Computed values

Li1 O6 Pb2 Ti1 (space group R3, rhombohedral), -3% uniaxial strain parallel to [1-100]
functional: DFT-PBEsol
density of states within about 0.2 eV of the Fermi energy: 0.283 states/eV per atom
E(ε) − E(0): 5.216 meV/atom
uniaxial stress (tension positive): -4.201 GPa

Rh2Co3 (space group I4/mmm)
functional: DFT-r2SCAN
density of states within about 0.2 eV of the Fermi energy: 0.947 states/eV per atom
spin polarization ratio near the Fermi energy: -57.69 %
largest atomic spin magnetic moment: 2.122 μ_B

Hg1 Sn1 Zr2 (space group P4/mmm, tetragonal)
functional: rSCAN
density of states within about 0.2 eV of the Fermi energy: 0.708 states/eV per atom
avg. Fermi velocity vF: 4.236 10⁵ m/s

B1 Ir1 (space group Cmcm, orthorhombic), +3% equibiaxial strain in (010)
functional: DFT-r2SCAN
density of states within about 0.2 eV of the Fermi energy: 0.097 states/eV per atom
E(ε) − E(0): 35.68 meV/atom
mean biaxial stress (tension positive): 15.98 GPa

Hf3 Pt4 (space group I4/mmm, tetragonal), in the Ta3Pt4 lattice
functional: MGGAC
density of states within about 0.2 eV of the Fermi energy: 0.698 states/eV per atom

CdHgTe2 (space group P4/mmm)
functional: MN12-L
density of states within about 0.2 eV of the Fermi energy: 0.452 states/eV per atom
avg. Fermi velocity vF: 6.764 10⁵ m/s

Pb1 Ti3 (space group Pm-3m, cubic)
functional: PBEsol+SOC
density of states within about 0.2 eV of the Fermi energy: 1.585 states/eV per atom

F6 Li2 Mo1 (space group P312, trigonal), -1.5% equibiaxial strain in (0001)
functional: DFT (LDA)
density of states within about 0.2 eV of the Fermi energy: 0.856 states/eV per atom
spin polarization ratio near the Fermi energy: 100 %
largest atomic spin magnetic moment: 1.611 μ_B

Ti3C (space group Cmcm)
functional: optB86b-vdW
density of states within about 0.2 eV of the Fermi energy: 0.932 states/eV per atom

PdB (space group I41/amd)
functional: r2SCAN-L
density of states within about 0.2 eV of the Fermi energy: 0.287 states/eV per atom

C40 TaSi2 (space group P6_422, hexagonal)
functional: PBEsol+SOC
density of states within about 0.2 eV of the Fermi energy: 0.355 states/eV per atom

Pd2 Zn3 (space group P-3m1, trigonal)
functional: BEEF-vdW
density of states within about 0.2 eV of the Fermi energy: 0.369 states/eV per atom

Ni1 W1 (space group Pm-3m, cubic)
functional: DFT-PBEsol
density of states within about 0.2 eV of the Fermi energy: 1.402 states/eV per atom
avg. Fermi velocity vF: 3.278 10⁵ m/s

Al2 In2 Sb1 Te3 (space group Imm2, orthorhombic)
functional: DFT-HSE06
density of states within about 0.2 eV of the Fermi energy: 0.292 states/eV per atom

Ag1 In2 Ni1 Pd2 (space group P3m1, trigonal)
functional: DFT (LDA)
density of states within about 0.2 eV of the Fermi energy: 0.449 states/eV per atom

As1 Te1 U1 (space group P4/nmm, tetragonal)
functional: HISS
density of states within about 0.2 eV of the Fermi energy: 0.251 states/eV per atom
spin polarization ratio near the Fermi energy: 23.36 %
largest atomic spin magnetic moment: 2.013 μ_B
experimental value: As1 Te1 U1 (I4/mmm): ordered moment = 1.59 μB (for U, at liquid helium temperature, by neutron diffraction)

ordered Y2S0.5Te2.5 (space group C2/m, monoclinic)
functional: DFT-PBEsol
density of states within about 0.2 eV of the Fermi energy: 0.198 states/eV per atom
GH: 19.82 GPa
VRH Young's modulus: 49.95 GPa
Voigt-Reuss-Hill Poisson ratio ν_VRH: 0.260
polycrystalline longitudinal sound velocity: 3.340 km s⁻¹
transverse acoustic velocity vT in polycrystalline form: 1.902 km s⁻¹

C1 Hf2 N3 Zr2 (space group P3m1, trigonal), at p = 3 GPa
functional: r2SCAN+rVV10
density of states within about 0.2 eV of the Fermi energy: 0.243 states/eV per atom

Nb2GeAs3 (space group P-4m2)
functional: DFT (LDA)
density of states within about 0.2 eV of the Fermi energy: 0.278 states/eV per atom

Nb1 Se4 Zr1 (space group P2/m, monoclinic), +3% uniaxial strain parallel to [001]
functional: r2SCAN+rVV10
density of states within about 0.2 eV of the Fermi energy: 0.443 states/eV per atom
E(ε) − E(0): 7.489 meV/atom
uniaxial stress (tension positive): 3.410 GPa

ordered Al0.5Ga0.5 (space group R-3m, rhombohedral)
functional: DFT (LDA)
density of states within about 0.2 eV of the Fermi energy: 0.396 states/eV per atom
avg. Fermi velocity vF: 14.12 10⁵ m/s

S2 Se2 Te2 Zr3 (space group P3m1, trigonal), in the Mo3S2Se2Te2 lattice
functional: r2SCAN+rVV10
density of states within about 0.2 eV of the Fermi energy: 0.555 states/eV per atom

Ag2 Pt3 Ti1 (space group Cmmm, orthorhombic)
functional: rev-vdW-DF2
density of states within about 0.2 eV of the Fermi energy: 0.445 states/eV per atom

C4 Mo1 Nb3 (space group R-3m, rhombohedral)
functional: DFT-PBEsol
density of states within about 0.2 eV of the Fermi energy: 0.394 states/eV per atom
GH: 211.0 GPa
VRH Young's modulus: 521.7 GPa
stiffness matrix element C11: 594.8 GPa
stiffness matrix element C12: 176.4 GPa
stiffness matrix element C13: 217.6 GPa